Compound & Space group & System & Functional & Remark & Result & measured \\
\hline
Mg$_3$Zn$_2$Cu & Cmmm & same cell size and shape as Mg$_3$Au$_2$Cu & GGA-PBEsol & without LO-TO splitting & ω$_{max}$(Γ) 266 cm⁻¹ & - \\
GaAlPSb & P-4m2 & - & GGA-PBEsol & - & polycrystalline shear wave velocity 2.962 km/s; Θ$_D$ (elastic) 338.5 K & - \\
KLiCdS$_2$ & P3m1 & - & r²SCAN & - & hole effective mass (harmonic mean over directions) 0.762 m_e & - \\
Mg$_3$Hg$_2$ZnS$_6$ & P3m1 & - & r²SCAN & - & formation energy from the elements -1.1 eV atom⁻¹ & - \\
Pb3S2Br2 & C2/m & - & GGA-PBEsol & - & volume 32 Å^3/atom & - \\
CoPd & P4/mmm & - & PBEsol+DMFT & not the ground state & max. long-lived d moment (PM state) 1.873 μ_B; max. instantaneous d moment 1.981 μ_B & - \\
Hg4SSe3 & R3m & - & MGGAC & - & calculated smallest direct gap 0.172 eV & - \\
antifluorite dimagnesium silicide & - & - & vdW-DF-C09 & without LO-TO splitting & ω$_{max}$(Γ) 286 cm⁻¹ & highest zone-centre phonon = 266.9 cm⁻¹ (300 K, infrared-active TO mode) \\
CsIrTe2 & R-3m & +2.25% uniaxial strain along [0001], other dimensions held & DD-r2SCANH & - & calculated smallest direct gap 1.674 eV & - \\
Zr$_5$Mo & C2/m & - & BEEF-vdW & - & volume 22 Å^3/atom & - \\
GeMoTe$_3$ & R-3 & - & rVV10 & - & volume 29 Å^3/atom & - \\
Cs$_2$SnCl$_2$I$_2$ & I4/mmm & (100) in-plane biaxial strain of +0.8% & GGA-PBEsol & without LO-TO splitting & ω$_{max}$(Γ) 112 cm⁻¹ & - \\